Simulation summary

compound, symmetry, case, functional, remark, computed VBM–CBM gap [eV], lab value
PdNiGeSi (010) surface, #11, slab thickness = 5.1 Å, r²SCAN, -, 0.00, -
BaMg2N2 (110) surface, #10, slab thickness = 5.4 Å, r2SCAN+D4, doubtful: the gap is so narrow that the bands may be crossed or inverted, 0.12, -
Mo2S3Se, #12, "2D slab, 1-layer", HSE06@PBE, -, 2.12, "Mo2S3Se (alloy, P63/mmc): optical gap = 1.79 eV (1 layer, photoluminescence)"
orthorhombic MgSiN2, Pna21, "(100) surface, 13.2 Å film", PBE0@PBE, -, 4.30, bulk MgSiN2 (Pna21): band gap = 5.6 eV (X-ray emission and absorption)
TaVP2 (100) surface, #44, slab thickness = 9.6 Å, GGA-PBEsol, -, 0.00, -
Ta3Se2S2, #8, -, r²SCAN, -, 0.00, -
GaAlN2 (100) surface, #31, slab thickness = 4.8 Å, GGA-PBE, -, 1.56, -
LaY2NbO7, #63, -, r²SCAN, -, 3.47, -
BiSbTe3, #8, "2D slab, 2L", LDA, -, 0.45, -
chalcopyrite MgSiAs2, -, -, PBE0, -, 2.45, band gap = 1.83 eV
CdZnSSe (11-20) surface, #160, slab thickness = 6.1 Å, PBE0@PBE, -, 3.53, "Cd0.5Zn0.5S0.5Se0.5 (wurtzite, P63mc): band gap = 2.43 eV (film, 300 K, optical transmission)"
WHfO4, #31, -, GGA-PBE, -, 0.00, -